First-principles data

compound; space group; case; experimental value; functional; remark; calculated band gap [eV]
Nb2TiCN2; Pm; -; -; PBEsol; -; 0.00
SrTiO3; P4mm; -; SrTiO3 (Pm-3m): band gap 3.26 eV (an indirect gap, at a low temperature, by optical absorption, on a single crystal); HSE06; -; 3.24
CdBr2; -; sheet; -; GLLB-SC; -; 5.55
InGaAl2P4; Pm; SL with (m, n) = (3, 3); -; PBEsol; -; 1.20
MnFeS2O8; Amm2; SL with (m, n) = (2, 2); -; PBE; -; 0.17
CaLaPbSn5; Pmm2; SL with (m, n) = (3, 3); -; r²SCAN; -; 0.00
WSSe; -; sheet, two layers, turned 180°, Se over S; -; PBE+D3(BJ); -; 1.09
In2GaAlP4; Pmm2; -; Al0.25Ga0.25In0.5P (alloy, F-43m): band gap 2.25 eV (disordered alloy, at direct-indirect crossover composition); PBE0@PBE; -; 2.86
Pd2SiGe; Pmc2_1; SL with (m, n) = (1, 1); -; r²SCAN+rVV10; -; 0.00
AsSI; Pnma; -; -; HSE06@PBE; -; 1.93
InGaS2; -; two-dimensional (2D) nanosheet, 180°-twisted bilayer, S-on-S stacking; -; HSE06; -; 2.59
YOCl; P4/nmm; -; -; HSE06@PBE; -; 6.44
InSe; -; two-dimensional (2D) nanosheet, 180°-twisted bilayer, Se-on-Se stacking; -; HSE06; -; 1.98
MoWSe3Te; P3m1; SL with (m, n) = (2, 2); -; HSE06@PBE; -; 1.05
PbBr2; -; two-dimensional (2D) nanosheet, two monolayers in the same orientation, bromine above lead; -; HSE06@PBE; -; 3.50
TaNbCN; P3m1; SL with (m, n) = (2, 2); -; rSCAN; -; 0.00
HfZrSe2Te2; Cm; 1 + 1 superlattice; -; PBE+D3(BJ); -; 0.00
NbWSe4; P-6m2; -; -; PBE; -; 0.00
GaAlAs2; P3m1; -; -; PBEsol; -; 0.71
AgAlSeS; P-4; SL with (m, n) = (2, 2); -; HSE06@PBE; -; 2.66
Ir4NiCu3; P2; -; -; LDA; -; 0.00
rutile TiO2; P42/mnm; -; band gap 3.03 eV (rutile, direct forbidden); GW (G0W0 from PBE); -; 3.14
Ag2CuIn; Pmm2; -; -; PBE; -; 0.00
cubic SrZrO3; Pm-3m; -; -; PBE0+D3(BJ); -; 5.65
WSe2; -; two-dimensional (2D) nanosheet, 180°-twisted bilayer, Se-on-Se stacking; -; HSE06@PBE; doubtful: the step to a band edge, which was taken from another method's bands, may not hold here; 2.02
MgCdZn2S3Te; Pmm2; SL with (m, n) = (1, 1); -; PBE+D3(BJ); -; 0.76
HfZrS2Te2; Pm; -; -; PBEsol; -; 0.00
SrCaN; P2/c; 2 + 2 superlattice; -; r²SCAN; -; 0.00
SnGe3S2TeSe; Pm; SL with (m, n) = (1, 1); -; r²SCAN+rVV10; -; 0.46
GeBi2Te4; -; sheet; -; HSE06@PBE; -; 1.40
CdMnO2; P3m1; -; -; LDA; not the ground state; 0.00
NaLaTiSnO6; P4mm; 1 + 1 superlattice; -; PBEsol; -; 1.92